DFT results

compound & symmetry & system & method & volume per atom [Å^3/atom] & experiment \\
\hline
O$_{3}$PdSr & #63 & - & r²SCAN & 12.3 & - \\
wurtzite cadmium(II) selenide & #186 & under 2 GPa & GGA-PBEsol & 27.3 & CdSe (P63mc) at ambient pressure: volume = 28.05 Å³/atom (diffraction) \\